When a 2D slab of Pt$_3$TeSe$_5$ is calculated with PBEsol (remark: doubtful), the ionization energy is 5.37 eV.
We ran LAK on a 2D slab of ordered GeS$_{0.5}$Se$_{0.5}$ in P2$_1$/m, #11 (1 layer thick) and found that its ionization energy is 4.93 eV. As measured, GeS0.5Se0.5 (alloy, Pnma) has an ionisation energy of 5.6 eV (XPS).